We ran PET-MAD-S 1.6 (machine-learned potential) on L1₁-ordered CuPt and found that its cell volume per atom is 13.6 Å³/atom.

We ran r²SCAN on monoclinic GeSn2N4 in P21/m (+2% uniaxial strain along [001]) and found that its cell volume per atom is 15.4 Å³/atom.

We ran SevenNet-0+D3(BJ) (machine-learned potential) on monoclinic Bi4Se3Te3 in Pm (+0.5% biaxial strain in the (001) plane) and found that its cell volume per atom is 29.6 Å³/atom.

We ran rev-vdW-DF2 on trigonal AuInAsCl in P3m1 and found that its cell volume per atom is 29.8 Å³/atom.

We ran SevenNet-0 (machine-learned potential) on wurtzite indium nitride in P63mc (+0.8% uniaxial strain along [0001]) and found that its cell volume per atom is 16.1 Å³/atom. In experiments on unstrained InN (P63mc), the volume is 15.39 Å³/atom (diffraction).

When trigonal lanthanum oxyselenide in P-3m1 (-0.5% biaxial strain in the (10-10) plane) is calculated with r²SCAN, the cell volume per atom is 20.6 Å³/atom. Measurements on unstrained La2O2Se (P-3m1) find a volume of 20.44 Å³/atom (diffraction).

We ran PET-OMat-S (machine-learned potential) on orthorhombic HfSi5C4Ge2 in Pmm2 and found that its cell volume per atom is 14.5 Å³/atom.

When Ti in Im-3m is calculated with GFN1-xTB (tight binding), the cell volume per atom is 17.7 Å³/atom. When it is measured, the volume is 17.68 Å³/atom (298 K, diffraction).

When trigonal Nb3ReS4Se4 in P3m1 (-1% biaxial strain in the (0001) plane) is calculated with GFN1-xTB (tight binding) (remark: doubtful: it relaxed to a cell whose proportions differ from the given one's by over 8%), the cell volume per atom is 16.7 Å³/atom.

When Cs2FCl in R-3m (+1.2% biaxial strain in the (0001) plane) is calculated with r²SCAN, the cell volume per atom is 34.4 Å³/atom.

When rhombohedral Li2MnNb3O8 in R3m is calculated with GGA-PBEsol, the cell volume per atom is 11.3 Å³/atom.

When orthorhombic In4NSb3 in Amm2 is calculated with PET-OMAD-S (machine-learned potential), the cell volume per atom is 28.7 Å³/atom.

We ran GGA-PBE on rock-salt calcium sulfide in Fm-3m and found that its cell volume per atom is 23.2 Å³/atom. In the lab, it shows a volume of 23.03 Å³/atom (diffraction).

When monoclinic Cr2VTe4 in C2/m (-2% biaxial strain in the (001) plane) is calculated with MACE-MPA-0 (machine-learned potential), the cell volume per atom is 23.7 Å³/atom.

When rock-salt sodium chloride is calculated with revPBE, the cell volume per atom is 24.7 Å³/atom. Experimentally, it has a volume of 22.43 Å³/atom (diffraction).

We ran DFT-LDA on Cu2Sb in P4/nmm and found that its cell volume per atom is 15.3 Å³/atom. Experimentally, it has a volume of 16.28 Å³/atom (diffraction).

When hexagonal WMoS4 in P-6m2 (at 6 GPa) is calculated with PBE+D3(BJ), the cell volume per atom is 16.0 Å³/atom.

When tetragonal SnGe3 in P-4m2 (-1% biaxial strain in the (100) plane) is calculated with GGA-PBE, the cell volume per atom is 26.5 Å³/atom.

We ran PET-OMAD-S (machine-learned potential) on orthorhombic CoCuSi2 in Pmc21 (+2.25% biaxial strain in the (001) plane) and found that its cell volume per atom is 12.5 Å³/atom.

We ran PET-OMat-S (machine-learned potential) on tetragonal NbSi2C3 in I-4m2 (-2% uniaxial strain along [001]) and found that its cell volume per atom is 11.7 Å³/atom.

When monoclinic HfZrSiGe in Pm is calculated with rev-vdW-DF2, the cell volume per atom is 18.0 Å³/atom.

We ran GGA-PBEsol on trigonal SnGe2Te3 in P-3m1 and found that its cell volume per atom is 27.4 Å³/atom.

When trigonal Zn2SSe in P3m1 (P3m1 order with 38% unlike pairs) is calculated with Stillinger-Weber (force field), the cell volume per atom is 21.4 Å³/atom.

We ran GGA-PBEsol on trigonal Al2BAs3 in P3m1 and found that its cell volume per atom is 19.8 Å³/atom.